Computed values

We ran GGA-PBEsol on ordered Mg₀.₅Zn₀.₅O(112̄0) surface (P3m1, #156) (8.2-Å-thick slab) and found that its surface energy is 1.24 J/m^2.
When a 2D sheet of ordered Sn₀.₅Ge₀.₅Se (Pmc2₁, #26) (2-layer slab) is calculated with PBE0@PBE, the calculated smallest direct gap is 2.136 eV.
When Nb₃Co₈Al (C2/m, #12) is calculated with r²SCAN, the electronic density of states near the Fermi level (within about 0.4 eV) is 0.620 states/eV per atom.
We ran HSE06+D3(BJ) on Cs₅AgSe₂S (Cm, #8) and found that its calculated bandgap is 1.66 eV.
We ran revTPSS on the (11-20) surface of Cd2SSe (P3m1) (8.6 Å film) and found that its calculated bandgap is 1.86 eV.
We ran r²SCAN on the (001) surface of TaNO (C2/m) (19.2 Å film) and found that its ionization energy is 6.26 eV.
When NaAlGe(1 0 0) surface (P4/nmm, #129) (10.5-Å-thick slab) is calculated with GGA-PBE, the average distance from each atom to its closest neighbor is 2.773 angstrom, the z_max − z_min of the slab's atomic positions is 8.652 angstrom and the minimum distance between any two atoms is 2.521 angstrom.
We ran rev-vdW-DF2 on MoTaTe₄ (P6̄m2, #187) and found that its electronic density of states near the Fermi level (within about 0.4 eV) is 0.444 states/eV per atom.
When CaIn₂(112̄0) surface (P6₃/mmc, #194) (4.9-Å-thick slab) is calculated with GGA-PBEsol, the surface energy is 0.86 J/m^2.
When a 2D sheet of diantimony triselenide (Sb₂Se₃) (Pnma, #62) (4-layer slab) is calculated with r²SCAN, the ionization energy is 5.14 eV. In the lab, Sb2Se3 (orthorhombic, Pbnm setting, Pnma) shows an ionisation energy of 5.13 eV ((100) face, XPS valence band edge and secondary electron cut-off).
We ran HSE06@PBE on θ-Al2O3 (C2/m) and found that its calculated smallest direct gap is 6.763 eV. When Al2O3 (α, R-3c) is measured, the band gap is 8.7 eV (single crystal).
We ran PBE+D3(BJ) on a neutral Cd vacancy (V_Cd) in chalcopyrite cadmium germanium diarsenide (I4̄2d, #122) (32-atom cell, μi = μi(pure element)) (remark: doubtful: it includes the strain energy of another functional's geometry) and found that its formation enthalpy is 1.92 eV.